Computed values

Within vdW-DF3-opt1, F8HfSn2 in No. 12 is found to have a volume of 16.7 Å³/atom.

Within rigid-ion Morse (force field), O3Sr2Zn in No. 71 is found to have a volume of 15.0 Å³/atom.

Li3SbSe2Te2 in No. 35 was studied in HSE06 hybrid DFT, where its volume equals 35.6 Å³/atom.

Within DFT-LDA, wurtzite BeS is found to have a volume of 13.9 Å³/atom.

O6Os2Sr in No. 162 (+0.5% biaxial strain in the (0001) plane) was studied in r2SCAN meta-GGA, where its volume equals 13.9 Å³/atom.

Within optB88-vdW, ReS3SeTi in No. 156 is found to have a volume of 19.2 Å³/atom.

Within MACE-MPA-0 (machine-learned potential), ordered In0.25Ga0.25Al0.5N in No. 12 is found to have a volume of 10.0 Å³/atom.

Al2N5Sc2Y in No. 160 was studied in r2SCAN meta-GGA, where its volume equals 10.8 Å³/atom.

Within HSE06 hybrid DFT, ordered Mg0.5Hg0.5S in No. 156 (+1.5% uniaxial strain along [1-100]) is found to have a volume of 24.4 Å³/atom.

Cu3NbS2Te2 in No. 35 was studied in PET-OMAD-S (machine-learned potential), where its volume equals 22.5 Å³/atom.

Within GGA-PBEsol, ordered Cd0.2Hg0.4Zn0.4Se in No. 119 (+2% biaxial strain in the (001) plane) is found to have a volume of 26.3 Å³/atom.

Cd2In2S8Zn3 in No. 22 (-2.4% biaxial strain in the (001) plane) was studied in r2SCAN meta-GGA, where its volume equals 22.7 Å³/atom.

Within HSEsol, RaAu2Cl6 in Immm is found to have a volume of 27.6 Å³/atom.

ordered Cd0.25Zn0.75S0.5Se0.5 in No. 38 was studied in DFT-LDA, where its volume equals 21.2 Å³/atom.

Within MS2, Ba2PbS2SrTe2 in No. 10 is found to have a volume of 34.9 Å³/atom.

Pb3S3SeZn in No. 160 was studied in optB86b-vdW, where its volume equals 24.2 Å³/atom.

LaNbO6Sr2 in No. 148 was studied in MS-B86bl, where its volume equals 15.5 Å³/atom.

Within GGA-PBEsol, ordered Zr0.5Ti0.5B2 in No. 191 (1 + 1 superlattice) is found to have a volume of 9.2 Å³/atom.

When ClKO3 (P21/m) is measured, the volume is 17.05 Å³/atom (diffraction). Within GGA-PBEsol, monoclinic ClKO3 is found to have a volume of 17.3 Å³/atom.

Within TPSS, BiMgRb in No. 129 (-1.5% biaxial strain in the (110) plane) is found to have a volume of 36.2 Å³/atom.

PbS3Sn in No. 12 was studied in SevenNet-l3i5 (machine-learned potential), where its volume equals 26.4 Å³/atom.

Within HSE06 hybrid DFT, La3RuZn2 in No. 123 (-0.8% biaxial strain in the (001) plane) is found to have a volume of 25.3 Å³/atom.

Within r2SCAN meta-GGA, Mo5Ta in No. 10 (+1% uniaxial strain along [100]) is found to have a volume of 16.0 Å³/atom.

Experimentally, unstrained BNbO4 (I41/amd) has a volume of 8.81 Å³/atom (diffraction). Within r2SCAN meta-GGA, BNbO4 in F-43m (-1% biaxial strain in the (001) plane) is found to have a volume of 18.2 Å³/atom.

As measured, MgO (Fm-3m) has a volume of 9.34 Å³/atom (diffraction). Within r2SCAN meta-GGA, h-BN-type MgO is found to have a volume of 10.9 Å³/atom.

As measured, unstrained NW (P-6m2) has a volume of 10.23 Å³/atom (diffraction). Within vdW-DF3-opt2, hexagonal NW in No. 187 (+2% biaxial strain in the (10-10) plane) is found to have a volume of 10.5 Å³/atom.

ordered Cs2ZnSn0.5Si0.5 in No. 38 was studied in GGA-PBEsol, where its volume equals 38.8 Å³/atom.

Within PET-OMAD-S (machine-learned potential), BiIn2SbSn2 in No. 115 is found to have a volume of 31.6 Å³/atom.

Within MS-PBEl, Na4CaSb2 in R-3m is found to have a volume of 29.7 Å³/atom.

AgCl6LiPb2 in No. 146 was studied in MACE-MPA-0 (machine-learned potential), where its volume equals 27.6 Å³/atom.

Within MACE-MPA-0 (machine-learned potential), Ge2Mo5V in No. 115 is found to have a volume of 15.0 Å³/atom.

Within r2SCAN meta-GGA, Na3MnH6 in R-3 is found to have a volume of 10.6 Å³/atom.